DFT results

According to SevenNet-0 (machine-learned potential), LaBC (I4mm, #107) has a volume per atom of 18.1 Å³ per atom. At the MACE-MPA-0+D3(BJ) (machine-learned potential) level, WMoSe4 (Pmmn) shows a volume per atom of 20.6 Å³ per atom. At the MACE-MPA-0 (machine-learned potential) level, In3P2As (P3m1, #156) shows a volume per atom of 27.6 Å³ per atom. According to PET-MAD-S 1.6 (machine-learned potential), ZrIn3N4 (Pm-3m) has a volume per atom of 12.6 Å³ per atom. According to GGA-PBEsol, ordered Hg0.5Zn0.5Te (R3m, #160) has a volume per atom of 31.2 Å³ per atom. According to GGA-PBEsol, naumannite (Ag2Se) has a volume per atom of 19.1 Å³ per atom. Experiment gives Ag2Se (P212121) a volume of 19.86 Å³/atom (290 K, diffraction). According to GGA-PBE, V2HfTa2C5 (Imm2, #44) has a volume per atom of 10.7 Å³ per atom. According to GGA-PBEsol, cubic CdTe (F-43m, #216) has a volume per atom of 34.2 Å³ per atom. In the lab, it shows a volume of 34.01 Å³/atom (diffraction). At the GGA-PBEsol level, hexagonal ZnTiO3 shows a volume per atom of 10.2 Å³ per atom. At the MACE-MPA-0+D3(BJ) (machine-learned potential) level, BaSrZrTiO6 (F-43m, #216) shows a volume per atom of 13.6 Å³ per atom. At the optB88-vdW level, hcp Cu (P6_3/mmc, #194) shows a volume per atom of 12.0 Å³ per atom. When Cu (Fm-3m) is measured, the volume is 11.81 Å³/atom (diffraction). According to MACE-MPA-0 (machine-learned potential), Pb2SnS2Se (P3m1, #156) has a volume per atom of 27.5 Å³ per atom. At the PBE+D3(BJ) level, BiSbSTe2 (R3m, #160) shows a volume per atom of 29.4 Å³ per atom. At the PET-OMat-S (machine-learned potential) level, FeCoB2 (Pmn21) shows a volume per atom of 7.9 Å³ per atom. At the DFT-LDA level, CdMg3SeTe3 (Pmm2, #25) shows a volume per atom of 31.3 Å³ per atom. At the GGA-PBE level, Sc4O3Se2S (C2, #5) shows a volume per atom of 17.0 Å³ per atom. According to MACE-MPA-0 (machine-learned potential), NiCuAl2 (P4/mmm, #123) has a volume per atom of 12.5 Å³ per atom. According to MACE-MPA-0 (machine-learned potential), Mg2CdZnO4 (Cm, #8) has a volume per atom of 13.3 Å³ per atom. At the GGA-PBE level, Ga3Al2PSbAs3 (Cm, #8) shows a volume per atom of 24.3 Å³ per atom. At the PET-OMat-S (machine-learned potential) level, TaMn2 (P63/mmc) shows a volume per atom of 13.1 Å³ per atom. Measurements on it find a volume of 13.26 Å³/atom (diffraction). At the PBE+D3(BJ) level, NbCoTe2 (P2_1/c, #14) shows a volume per atom of 21.2 Å³ per atom. When NbCoTe2 (P21/c) is measured, the volume is 22.37 Å³/atom (298 K, diffraction). At the PET-MAD-S 1.6 (machine-learned potential) level, MgZn3Se4 (P-43m) shows a volume per atom of 23.6 Å³ per atom. According to r²SCAN, HfSnTeSSe2 (P1, #1) has a volume per atom of 33.9 Å³ per atom. According to GGA-PBEsol, ZrS2 (Pca2_1, #29) has a volume per atom of 19.4 Å³ per atom. At the PBE+D3(BJ) level, NbWSeS3 (Cm, #8) shows a volume per atom of 18.5 Å³ per atom. At the r²SCAN level, ordered Hf0.5Ti0.5O2 (I4_1md, #109) shows a volume per atom of 11.4 Å³ per atom. According to GGA-PBEsol, GeSn2N4 (P21/m) has a volume per atom of 15.2 Å³ per atom. According to GGA-PBE, GeAs (I4mm, #107) has a volume per atom of 21.0 Å³ per atom. At the PET-OMAD-S (machine-learned potential) level, defect chalcopyrite CdGa2Te4 shows a volume per atom of 31.3 Å³ per atom. In experiments on it, the volume is 31.32 Å³/atom (diffraction). According to DFT-LDA, SnSiGeO6 (P2, #3) has a volume per atom of 16.9 Å³ per atom. At the GGA-PBE level, TaNbO5 (Pmn2_1, #31) shows a volume per atom of 14.2 Å³ per atom. At the DFT-LDA level, cubic CsPbCl3 (Pm-3m) shows a volume per atom of 33.9 Å³ per atom. When CsPbCl3 (Pm-3m) is measured, the volume is 35.22 Å³/atom (diffraction).